HSE06 run on NaLiV2S4 in #164 finished: volume = 15.0 Å³ per atom
rVV10 run on Ti3TaSe6Te2 in P2/m finished: volume = 24.0 Å³ per atom
vdW-DF-cx run on MgPt2In in #123 finished: volume = 16.7 Å³ per atom
PET-MAD-S 1.6 (machine-learned potential) run on wurtzite MgTe, +3% (0001) biaxial strain finished: volume = 35.0 Å³ per atom [experiment: unstrained MgTe (P63mc): volume 32.42 Å³/atom (diffraction)]
EAM (force field) run on Ta5Pd2 in #139, +2.4% (001) biaxial strain finished: volume = 17.7 Å³ per atom
LDA run on H4SnN2F2 in #12 finished: volume = 8.7 Å³ per atom [experiment: volume 9.46 Å³/atom (293 K, diffraction)]
r²SCAN+D3(BJ) run on Na2AlGaS4 in #82 finished: volume = 22.0 Å³ per atom
PET-MAD-S 1.6 (machine-learned potential) run on BaSnF6 in #148 finished: volume = 14.6 Å³ per atom
PET-OMAD-S (machine-learned potential) run on La4N2Se3 in #15 finished: volume = 24.9 Å³ per atom
PBEsol run on BaCdCu2P2 in #164 finished: volume = 18.7 Å³ per atom
LAK run on Li3PS4 in #215 finished: volume = 26.6 Å³ per atom
PET-OMat-S (machine-learned potential) run on NiZrF6 in #225 finished: volume = 16.5 Å³ per atom
HSE06 run on MgAgSn in #194 (remark: doubtful: it relaxed to a cell whose proportions differ from the given one's by over 8%) finished: volume = 21.8 Å³ per atom
r²SCAN+SOC run on Cu5Ge in #12 finished: volume = 12.0 Å³ per atom
r²SCAN+SOC run on TiZrBi in #139 finished: volume = 22.3 Å³ per atom
MS1 run on InGaAl2P4 in Pmm2 finished: volume = 21.8 Å³ per atom
r2SCAN run on BaSr2Hf3O9 in #123 finished: volume = 14.2 Å³ per atom
r²SCAN+rVV10 run on RbAgSe in P4/nmm finished: volume = 27.4 Å³ per atom
SevenNet-l3i5 (machine-learned potential) run on Mg2GeSiAs4 in I-4 finished: volume = 24.9 Å³ per atom
PBEsol+D3(BJ) run on 2H-AlP finished: volume = 20.0 Å³ per atom
PET-OMAD-S (machine-learned potential) run on K2CdBr2Cl2 in #12, -2.25% (001) biaxial strain finished: volume = 29.1 Å³ per atom
PBEsol run on Zn8PdPt in #83 finished: volume = 13.7 Å³ per atom
r2SCAN run on HgZnTe2 in #115 finished: volume = 31.9 Å³ per atom
r2SCAN run on WMoIrCo in #47, +1.2% (001) biaxial strain finished: volume = 14.1 Å³ per atom
HISS run on Ba2Ca2Au4As3P in #8, at 3 gigapascals finished: volume = 23.1 Å³ per atom
PBEsol run on In5Ga3Sb8 in #119 finished: volume = 32.3 Å³ per atom
PET-OMAD-S (machine-learned potential) run on SrMg5 in #216 finished: volume = 26.6 Å³ per atom
HSE06 run on YNb2Ni2 in #139 finished: volume = 17.7 Å³ per atom
HSEsol run on CrP in I41md finished: volume = 11.5 Å³ per atom [experiment: CrP (Pnma): volume 12.47 Å³/atom (diffraction)]
HSE12s run on HfPdCuSn in #216 finished: volume = 17.1 Å³ per atom
HISS run on Au5Sn in R32, +0.75% uniaxial strain along [0001] finished: volume = 18.3 Å³ per atom [experiment: unstrained Au5Sn (R32): volume 17.88 Å³/atom (diffraction)]
rev-vdW-DF2 run on Pt2Se3S in P2/m finished: volume = 21.5 Å³ per atom